r2SCAN gives Co (Fm-3m) (no spin) an electronic density of states near the Fermi level (within about 0.4 eV) of 2.029 states/eV per atom and an energy relative to the ferromagnetically initialized state of 495.3 meV per Co atom.

PBE gives boron subphosphide (B₆P) (R3̄m) (+1% uniaxial strain along [0001]) a static ε_r of 7.8.

PBEsol gives TiW intermetallic (Cmmm) (+1.2% shear strain between [010] and [100]) an average nearest-neighbour interatomic distance of 2.712 Å, a minimum distance from W to its nearest neighbors of 2.712 Å and a longest W bond length in the first coordination shell of 2.762 Å.

PBEsol gives ordered AlP₀.₂₅Sb₀.₇₅ (Pmm2) a unit cell dimension a of 4.234 Å, a length of lattice vector b of 8.491 Å, a lattice constant c of 5.968 Å, a crystal density of 3.902 g cm⁻³, an average nearest-neighbour interatomic distance of 2.526 Å and a minimum distance from Sb to its nearest neighbors of 2.639 Å.

MACE-MPA-0 (machine-learned potential) gives NbMo (Cmmm) (at 4 GPa) (remark: without LO-TO splitting) a highest optical phonon frequency at Γ of 239 cm⁻¹.

SCAN gives orthorhombic iron tetraboride a calculated E_gap of 0.00 eV. As measured, FeB4 (Pnnm) has a band gap of 0 eV (a metal, no gap).

r2SCAN gives Ca2In2O5 (I4/mmm) a minimum optical phonon frequency ω_min at the Γ point (imaginary modes negative) of -321.7 cm⁻¹.

PBE gives indium gallium aluminum antimonide (In₃GaAlSb₅) (Cm) (+1.5% biaxial strain in the (100) plane) a mean atomic volume of 34.5 Å^3/atom.

RPBE predicts that PdAg₂Sn intermetallic (Fm3̄m) has a ΔH_f of -0.07 eV atom⁻¹.

PBE predicts that Mg2SSe (P3m1) (at 1 GPa) has a minimum optical phonon frequency ω_min at the Γ point (imaginary modes negative) of 72.02 cm⁻¹ and a mean electronic dielectric constant ε_∞ of 4.340.

PBE gives titanium molybdenum tin sulfide (TiMo₂SnS₈) (C2/m) (+0.8% biaxial strain in the (001) plane) a mean atomic volume of 21.1 Å^3/atom.

r2SCAN predicts that In₂Ga₃SbAs₄ (R3m) has a ΔH_f of -0.32 eV atom⁻¹.

GW (G₀W₀@PBE) predicts that NaLiS2 (P63/mmc) (-3% biaxial strain in the (0001) plane) has a calculated minimum direct energy gap of 2.180 eV.

PBE predicts that alpha′-Ag3In (Pm-3m) (+1.5% biaxial strain in the (110) plane) has an electronic density of states near the Fermi level (within about 0.2 eV) of 0.290 states/eV per atom and a mean carrier speed at the Fermi energy of 12.28 10⁵ m/s.

PBE predicts that titanium nickel silicide (Ti₆Ni₁₆Si₇) (Fm3̄m) has a largest on-site spin moment of 0.000 Bohr magnetons.

PBEsol gives Na3LiS4 (P-3m1) (+1.2% biaxial strain in the (0001) plane) a unit cell dimension a of 4.427 Å, a lattice constant c of 9.734 Å, a crystal density of 2.052 g cm⁻³, an average nearest-neighbour interatomic distance of 2.500 Å, a minimum distance from Na to its nearest neighbors of 2.776 Å and a longest Na bond length in the first coordination shell of 2.937 Å.

PBE gives palladium metaarsenate (PdAs₂O₆) (P3̄1m) a ΔH_f of -0.89 eV atom⁻¹.

revPBE gives Zr₃Ag intermetallic (Pm3̄m) (-1% biaxial strain in the (001) plane) a mean atomic volume of 21.6 Å^3/atom. As measured, unstrained Zr3Ag (P4/mmm) has a volume of 20.78 Å³/atom (diffraction).

PET-OMAD-S+D3(BJ) (machine-learned potential) gives AlBNSb (P6̄m2) an elastic stiffness constant C44 of 3.97 GPa and a ν_VRH of 0.393.

r2SCAN predicts that In2NP (Pmn21) has a mean atomic volume of 20.1 Å^3/atom.

PW91 gives lead hafnate (PbHfO₃) (Pm3̄m) (on the lattice of PbTiO3) a bulk modulus of 303 GPa. Experiment gives unstrained PbHfO3 (orthorhombic perovskite, Pbam) a bulk modulus of 142 GPa.

MACE-MPA-0 (machine-learned potential) predicts that calcium orthogermanate (Ca₂GeO₄) (P6₃mc) has a mean atomic volume of 15.3 Å^3/atom. In the lab, Ca2GeO4 (Pnma) shows a volume of 14.46 Å³/atom (295 K, diffraction).

PET-MAD-S 1.6+D3(BJ) (machine-learned potential) gives ordered Ta₀.₅Nb₀.₅P (Imm2) a bulk modulus of 173 GPa.

PBE gives Cu2Ga3Al3 (P-4m2) (at 5 GPa) an electronic density of states near the Fermi level (within about 0.2 eV) of 0.328 states/eV per atom.